Computed values

1. WC-type NbN [P-6m2, No. 187]: DFT-PBE volume 10.9 Å3/atom [expt.: volume 10.44 Å³/atom (diffraction)]
2. tetragonal TiCdO2S [P4/mmm, No. 123]: RPBE volume 15.3 Å3/atom
3. cubic zinc cadmium indium oxide ZnCdIn4O8 [F-43m, No. 216]: DFT-r2SCAN volume 13.4 Å3/atom
4. rhombohedral platinum nickel silicide PtNiSi4 [R-3m, No. 166], under 2.5 GPa pressure: DFT-PBE volume 14.9 Å3/atom
5. tetragonal lead titanium zirconium oxide Pb3Ti2ZrO9 [P4/mmm, No. 123]: MACE-MPA-0 (machine-learned potential) volume 13.4 Å3/atom
6. GdAg3Si2 [P6/mmm]: MACE-MPA-0 (machine-learned potential) volume 19.4 Å3/atom
7. hexagonal Al2SeS [P6_3mc, No. 186]: DFT (LDA) volume 22.4 Å3/atom
8. monoclinic SnGeSi10 [Cm, No. 8]: DFT-PBE volume 21.9 Å3/atom
9. triclinic SnGeS3Se [P1, No. 1], ε_biax = +1.5% in the (001) plane: rSCAN volume 27.8 Å3/atom
10. tetragonal hafnium germanide Hf2Ge [I4/mcm, No. 140]: DFT-PBEsol volume 18.7 Å3/atom
11. In3GaP3Sb [Pmm2]: DFT-PBEsol volume 25.9 Å3/atom
12. LuYAl2O6 [R32], at 3 GPa: DFT-r2SCAN volume 9.9 Å3/atom
13. rhombohedral Al2PAs [R3m, No. 160], ε_biax = -1% in the (0001) plane: PET-MAD-S 1.6 (machine-learned potential) volume 21.4 Å3/atom
14. trigonal zirconium titanium sulfide ZrTiS4 [P-3m1, No. 164]: PBE+D3(BJ) volume 19.9 Å3/atom
15. C15 TaCo2 [Fd-3m], +1.2% uniaxial strain along [001]: EAM (force field) volume 13.1 Å3/atom [expt.: unstrained TaCo2 (Fd-3m): volume 12.59 Å³/atom (diffraction)]
16. orthorhombic hafnium zirconium tin oxide Hf2ZrSnO8 [Cmmm, No. 65], under 3 GPa pressure: PET-OMat-S (machine-learned potential) volume 12.6 Å3/atom
17. orthorhombic SnHfSi2O8 [Pmmm, No. 47]: DFT-PBE volume 10.5 Å3/atom
18. tetragonal barium calcium zirconium oxide BaCaZr2O6 [I-42m, No. 121]: DFT-PBEsol volume 13.8 Å3/atom
19. rhombohedral Ga7N3As3Sb [R3m, No. 160]: MACE-MPA-0 (machine-learned potential) volume 18.7 Å3/atom
20. wurtzite MgTe [P63mc], at 4 GPa: MACE-MPA-0 (machine-learned potential) volume 31.5 Å3/atom [expt.: MgTe (P63mc) at ambient pressure: volume 33.00 Å³/atom (diffraction)]
21. rhombohedral tantalum tungsten carbide Ta3WC4 [R-3m, No. 166], uniaxial strain ∥ [0001]: -2%: DFT-PBEsol volume 10.7 Å3/atom
22. monoclinic platinum palladium cobalt silicide PtPdCo2Si4 [Pm, No. 6], uniaxial strain ∥ [010]: -3%: MACE-MPA-0 (machine-learned potential) volume 13.2 Å3/atom
23. hexagonal gallium nitride GaN [P6_3/mmc, No. 194]: AM05 volume 11.2 Å3/atom [expt.: GaN (P63mc): volume 11.52 Å³/atom (diffraction)]
24. trigonal nickel zinc oxide NiZn5O6 [P3m1, No. 156]: CHGNet 0.3.0 (machine-learned potential) volume 12.4 Å3/atom